monoclinic BiSb5Se6Te3 [Cm], two-dimensional (2D) nanosheet, 2 ML; HSE06+D3(BJ); CBM depth below vacuum 4.6 eV
SiBiTe3, tin replacing bismuth (SnBi) in a sheet, 1 in every 6 substituted; DFT-PBEsol; energy of substitution 0.2 eV
trigonal SrBi2O6 [P-31m], ruthenium replacing bismuth (RuBi), x_Ru = 25%; DFT-HSE06 (remark: doubtful: differences from other cells or methods may come from unequal k-meshes, smearings or other settings); max. atomic spin moment m_s 1.801 μ_B
monoclinic AgHg2InSeS3 [Cm]; DFT-HSE06; calculated electronic band gap 0.8 eV
Nb2Rh2In [I4/mmm]; DFT-r2SCAN (remark: doubtful: the average over energy may be far from the value at the Fermi level itself, and can even change the other way); density of states within about 0.4 eV of the Fermi energy 0.782 states/eV per atom
cubic SrSiO3 (strontium metasilicate) [Pm-3m], gold replacing silicon (AuSi), 1 in every 8 substituted; BLYP+D3(BJ) (remark: doubtful: it includes the strain energy of another functional's geometry); energy of substitution 11.1 eV
Zr3RhN [Cmcm], (110) surface, 12.5 Å film; MGGAC; work function φ 3.4 eV
tetragonal MgLi2SiSe4 [I-42m]; PET-OMat-S (machine-learned potential); Hill shear modulus 16.44 GPa; VRH Young's modulus 42.71 GPa; elastic constant C11 54.31 GPa; elastic constant C12 33.08 GPa; elastic constant C13 25.33 GPa; elastic constant C33 45.84 GPa
tetragonal LaYRu2Si2 [P4mm]; DFT-r2SCAN; density of states within about 0.4 eV of the Fermi energy 0.601 states/eV per atom
SrCuO2 [Cmcm], Zn substituting for Cu, 1 in 8; SG4; density of states within about 0.4 eV of the Fermi energy 0.211 states/eV per atom
monoclinic Co2Pd2Ni5 [C2/m], (100) facet, 20.5-Å-thick slab; DFT-PBEsol; work function φ 4.5 eV
tetragonal ZrPdAg [I4mm], (110) facet, 9.8-Å-thick slab; mBEEF; work function φ 4.2 eV
rock-salt niobium carbide; MACE-MPA-0 (machine-learned potential); V/N 11 Å³ per atom [lab value: volume 11.16 Å³/atom (diffraction)]
permingeatite (Cu3SbSe4); DFT-r2SCAN; density of states within about 0.4 eV of the Fermi energy 0.348 states/eV per atom
tetragonal V14MoIr [P4/mmm], neutral iridium-on-vanadium antisite defect (Ir_V) (site 2 of 5), 32 atoms per supercell, pure elements as reference; DFT-PBEsol; formation energy -1.8 eV
tetragonal ordered In0.8Al0.2As [I-4], gallium replacing indium (GaIn), 1 in every 16 substituted; DFT-PBEsol; energy of substitution -0.2 eV
orthorhombic Sc3TiN4 [Cmmm], neutral titanium-on-scandium antisite defect (TiSc) (site 1 of 2), 32 atoms per supercell; r2SCAN+rVV10; density of states within about 0.4 eV of the Fermi energy 0.213 states/eV per atom
cubic ZrRuIrAl [F-43m], neutral zirconium-on-ruthenium antisite defect (ZrRu), 32 atoms per supercell; optB88-vdW (remark: doubtful: the moment doesn't fit the electron count, so bands are partly filled on this k-mesh); net spin magnetization integrated over the cell 2.385 μ_B; max. atomic spin moment m_s 0.965 μ_B
Mg3CdSe4 [P-43m], P substituting for Se, 1 in 16; r2SCAN-L (remark: doubtful: it includes the strain energy of another functional's geometry); energy of substitution 2.9 eV
rhombohedral BaPd2Au [R-3m], (11-20) facet, 4.6-Å-thick slab; PET-OMAD-S (machine-learned potential); surface energy per unit area 1.0 J/m2
cubic Zr4Ru7Si6 [Im-3m], hafnium replacing zirconium (HfZr), 1 in every 8 substituted; DFT-PBEsol; density of states within about 0.4 eV of the Fermi energy 0.660 states/eV per atom
tetragonal SrCa2NSb [P4/mmm]; DFT-PBEsol; Hill shear modulus 48.14 GPa; VRH Young's modulus 113.0 GPa; elastic constant C11 123.9 GPa; elastic constant C12 33.24 GPa; elastic constant C13 19.87 GPa; elastic constant C33 126.4 GPa
hexagonal Yb7Au3 [P6_3mc]; v2-sregTM; density of states within about 0.4 eV of the Fermi energy 0.588 states/eV per atom
LaRh4In6 [I-42m]; DFT-PBEsol; ΔE_f -0.4 eV atom⁻¹